Au3Cr [I4/mmm] | PBEsol+SOC | density of states N(E) averaged over approximately EF ± 0.4 eV: 0.348 states/eV per atom | largest on-site spin moment: 3.474 μB | largest absolute orbital contribution to an atom's magnetic moment: 0.040 μB
InFe5Mn2 [I4/mmm] | DFT (PBEsol) | average volume per atom: 12 Å³ per atom
Tl2TaSBr5 [I4mm] | HSE06 hybrid DFT | calculated minimum direct band gap: 2.722 eV
hexagonal close-packed lanthanum | PBEsol+U | average volume per atom: 34 Å³ per atom; vs observed: La (Fm-3m): volume = 37.30 Å³/atom (diffraction)
Sr4N2FBr [R-3m] | PET-MAD-S 1.6 (machine-learned potential) | minimum optical phonon frequency ω_min at the Γ point (imaginary modes negative): 40.12 cm⁻¹
Ga2AlAs2P [P3m1] | GAM | ΔEf: -0.2 eV atom⁻¹
titanium trichloride, nanosheet, uniaxially strained by +4% along a shortest lattice vector | r2SCAN meta-GGA | mean distance to the closest neighbouring atom: 2.414 Å | z_max − z_min of the atomic positions: 2.784 Å | d_min(Ti–first shell): 2.408 Å | first-shell Ti bond distance (max.): 2.458 Å | in-plane strain perpendicular to the loading direction: -0.593 %
HgPbSeTe [Pmm2] | r2SCAN meta-GGA | average volume per atom: 38 Å³ per atom
AlInLi2SSe3 [P1] | HSE06 hybrid DFT | CBM effective mass: 0.30 m0
SnPbTe2 [C2/m] | PET-OMAD-S (machine-learned potential) | E − E(C2/m ordering): 1.202 meV/atom
HfTi3Si2Ge2 [Pm] | PET-MAD-S 1.6 (machine-learned potential) | bulk elastic modulus: 130 GPa
TiCu2SeTe2 [Cmc21], uniaxial [010] strain of -0.5% | r2SCAN meta-GGA | average volume per atom: 21 Å³ per atom
FeV2 [I4/mmm] | DFT (PBEsol) | bulk elastic modulus: 231 GPa
GaCuPtSc [F-43m] | HSE06 hybrid DFT | density of states N(E) averaged over approximately EF ± 0.2 eV: 0.383 states/eV per atom | average vF: 6.953 10⁵ m/s
Ir3B2 [Imma] | r2SCAN meta-GGA | unit-cell parameter a: 2.839 Å | cell length b: 5.723 Å | lattice constant c: 14.52 Å | volumetric mass density: 16.85 g/cc | mean distance to the closest neighbouring atom: 2.115 Å | d_min(Ir–first shell): 2.068 Å
HfKCl3 [P63/mmc] | PET-OMat-S (machine-learned potential) | elastic stiffness coefficient c11: 22.97 GPa | elastic stiffness coefficient c12: 13.25 GPa | elastic stiffness coefficient c13: 10.05 GPa | elastic stiffness coefficient c33: 78.38 GPa | elastic stiffness coefficient c44: -2.50 GPa
FeCrB4 [P6/mmm] | RPA@PBEsol (remark: doubtful: it includes the strain energy of another functional's geometry) | ΔEf: -0.1 eV atom⁻¹
Al5CuCo4 [P4/mmm] | PBEsol+SOC | calculated band gap: 0.0 eV
C4H12CdI2N4Se4 [Fdd2] | DFT-LDA | CBM effective mass: 6.33 m0
SnTe3 [P4/mmm] | SCAN+rVV10 | ΔEf: -0.1 eV atom⁻¹
Y6SiC2I6 [C2/m] | r²SCAN+D3(BJ) | unit-cell parameter a: 6.882 Å | cell length b: 11.92 Å | lattice constant c: 10.76 Å | volumetric mass density: 5.189 g/cc | mean distance to the closest neighbouring atom: 2.791 Å | angle β between the conventional lattice vectors a and c: 102.3 degrees
Al3Sc2In2N7 [I4/mmm] | PET-OMAD-S (machine-learned potential) | average volume per atom: 11 Å³ per atom
PbIrTe4 [P2/m] | OFR2 (remark: doubtful: it includes the strain energy of another functional's geometry) | ΔEf: -0.2 eV atom⁻¹
Ni4ErMg [F-43m] | DFT (PBEsol) | density of states N(E) averaged over approximately EF ± 0.2 eV: 1.701 states/eV per atom | DOS spin polarization near EF: -54.73 % | largest on-site spin moment: 2.620 μB
UAsSe [P4/nmm] | optB86b-vdW | average volume per atom: 22 Å³ per atom; vs observed: volume = 22.11 Å³/atom (diffraction)
CaInSn4 [Immm] | r2SCAN meta-GGA | unit-cell parameter a: 4.516 Å | cell length b: 6.881 Å | lattice constant c: 10.84 Å | volumetric mass density: 6.209 g/cc | mean distance to the closest neighbouring atom: 3.102 Å
Mg3Al2O6 [R3m] | r2SCAN meta-GGA | unit-cell parameter a: 3.137 Å | lattice constant c: 40.39 Å | volumetric mass density: 3.226 g/cc | mean distance to the closest neighbouring atom: 1.916 Å
InPd2Pt [P4/mmm] | r2SCAN meta-GGA | θD from the mean sound velocity: 263.5 K
Al2OTe2 [Imm2] | SCAN | average volume per atom: 28 Å³ per atom
SnCoAg2S4 [I-4], ε_biax = -1% in the (001) plane | DFT (PBEsol) (remark: doubtful: the gap is so narrow that the bands may be crossed or inverted) | calculated band gap: 0.1 eV
YTiTaO6 [P-31c] | SOGGA11 | ΔEf: -2.9 eV atom⁻¹
AsSb5 [Cm], ε_biax = -1.6% in the (001) plane | rev-vdW-DF2 | density of states N(E) averaged over approximately EF ± 0.2 eV: 0.154 states/eV per atom | E(ε) − E(0): 2.238 meV/atom | average in-plane stress (tensile positive): -0.693 GPa